At the DFT-r2SCAN level, Pd2AlPb3 (#42) shows a density of states within about 0.2 eV of the Fermi level of 0.379 states/eV per atom, a shear modulus (Hill average) of 22.74 GPa, a Young's modulus (Hill average) of 61.67 GPa, a Poisson's ratio (Hill average) of 0.356, a longitudinal speed of sound in a polycrystal of 3.051 km/s and a transverse speed of sound in a polycrystal of 1.444 km/s.

At the DFT-r2SCAN level, Sr2Sn2SeS3 (#139) shows a density of 4.538 g/cm³, a mean distance to the nearest neighbour of 2.970 Å, a lattice constant a of 5.985 Å, a lattice constant c of 12.01 Å and a mean distance from the Sr site to its 6 nearest neighbours of 2.996 Å.

At the DFT-r2SCAN level, Sr2MgGa2As4 (C2/m) shows a volume of 24.1 Å³/atom.

According to DFT-r2SCAN, Ba6Se4S (#12) ((100) plane strained biaxially by +2%) has a lattice constant a of 7.996 Å, a lattice constant b of 14.25 Å, a lattice constant c of 8.260 Å, a density of 4.411 g/cm³, a mean distance to the nearest neighbour of 3.283 Å and a shortest distance from S to its first shell of neighbours of 3.230 Å.

According to SOGGA11, V11Mo (#71) has a calculated band gap of 0.00 eV.

At the DFT-PBEsol level, NiRh2Ti3 (#164) shows a density of states within about 0.2 eV of the Fermi level of 1.208 states/eV per atom.

According to DFT-r2SCAN, Ni7Li3 (#12) has a density of states within about 0.2 eV of the Fermi level of 0.724 states/eV per atom, a spin polarisation near the Fermi level of -61.63 % and a largest spin moment on one atom of 0.681 μB.

At the SevenNet-l3i5 (machine-learned potential) level, Ta7V (#166) shows an elastic constant C44 of 21.42 GPa, a Poisson's ratio (Hill average) of 0.450, a longitudinal speed of sound in a polycrystal of 3.816 km/s, a transverse speed of sound in a polycrystal of 1.150 km/s and an elastic Debye temperature of 149.4 K.

According to DFT-PBEsol, InAl4As4Sb (#119) has a bulk modulus of 64 GPa.

At the DFT-HSE06 level, Ca3GeO (#74) (+0.75% axial strain in the [010] direction) shows a calculated smallest direct gap of 0.583 eV, an energy relative to the unstrained cell of 0.437 meV/atom and a uniaxial stress, positive in tension of 0.873 GPa. Measurements on unstrained Ca3GeO (Imma) find a band gap of 0.8 eV (powder, diffuse reflectance).

At the DFT-PBEsol level, WIr2Co (#40) shows a formation energy of -0.27 eV/atom.

According to DFT-HSE06, KAuSe2O8 (#2) (in the KAuS2O8 lattice) has a calculated smallest direct gap of 3.861 eV and a median energy of the optical transitions of 9.308 eV.

According to DFT (LDA), Ru3Ge (#225) has a formation energy of 0.22 eV/atom.

According to r2SCAN+D3(BJ), C2H3HgClN (#11) has a volume of 13.0 Å³/atom.

According to DFT-PBEsol, AlGaN2 (#156) (-1.2% axial strain in the [11-20] direction) has a mean electron effective mass of 0.24 m_e.

According to rVV10, C6H18N8O6Te2 (P-1) has a lowest optical phonon at the zone centre (negative if imaginary) of 25.73 cm⁻¹.

At the DFT-HSE06 level, ilmenite-type LiNbO3 (#148) (+1.5% axial strain in the [1-100] direction) shows a calculated band gap of 5.55 eV. Experimentally, unstrained LiNbO3 (R3c) has a band gap of 4.19 eV (ultraviolet reflectivity).

According to LAK, Ti6NbAl5 (#10) (P = 8 GPa) has a calculated band gap of 0.00 eV.

According to DFT (LDA), CoPd2 (Cmcm) (spins parallel) has a net magnetic moment of 0.86 μB/atom.

At the DFT-r2SCAN level, Ni2Pd4Ge3 (#38) shows a volume of 14.1 Å³/atom.

According to MEAM (force field), Ni7Al (Fm-3m) (remark: without LO-TO splitting) has a highest zone-center phonon frequency of 406 cm-1.

At the PET-OMat-S (machine-learned potential) level, V2CrMn3 (R-3m) (remark: without LO-TO splitting) shows a highest zone-center phonon frequency of 406 cm-1.

According to DFT-r2SCAN, Li2CdSiTe4 (I-42m) (-2.25% uniaxial strain along [001], other dimensions held) has a calculated smallest direct gap of 1.705 eV.

According to PET-OMat-S (machine-learned potential), YAlSi2 (#164) has a lowest optical phonon at the zone centre (negative if imaginary) of 93.63 cm⁻¹.

At the DFT-PBEsol level, K2ZrTaC6 (#225) shows a volume of 16.2 Å³/atom.

According to DFT-PBEsol, CrIr3 (#63) has a calculated band gap of 0.00 eV.

According to DFT-PBEsol, LiBi4Sb3O14 (#15) (remark: doubtful) has a hole mass (harmonic mean over directions) of 3.903 m_e.

According to RPA@r2SCAN, SrCaSe4 (#123) (remark: doubtful: it includes the strain energy of another functional's geometry) has an energy relative to the C2/m order of 28.03 meV/atom.

According to r2SCAN+rVV10, ScGeSbS4 (#160) has a volume of 22.5 Å³/atom.

At the GW (G₀W₀@PBEsol) level, In5Ga3Se7S (#156) ((0001) plane strained biaxially by +2.4%) (remark: doubtful: a single step from semilocal orbitals may not be sound here) shows a calculated band gap of 0.65 eV.

At the DFT-PBEsol level, BaBiF6 (R-3m) (at 4 GPa) shows a density of states within about 0.2 eV of the Fermi level of 0.398 states/eV per atom.

At the DFT-r2SCAN level, MoV2C (#63) shows a density of 7.721 g/cm³, a mean distance to the nearest neighbour of 2.213 Å, a lattice constant a of 3.040 Å, a lattice constant b of 8.718 Å, a lattice constant c of 6.811 Å and a mean distance from the Mo site to its 15 nearest neighbours of 2.724 Å.